1. OsNbLi$_2$O$_6$ (R3, no. 146), ε$_{biax}$ = -2.4% in the (0001) plane: r²SCAN total magnetic moment per atom 0.3 μB per atom
2. cubic cesium cadmium chloride (Pm$\bar{3}$m, no. 221), ε$_{biax}$ = +1% in the (001) plane: LDA atomic volume 27 A^3/atom; vs measured: unstrained CsCdCl3 (Pm-3m): volume = 28.12 Å³/atom (diffraction)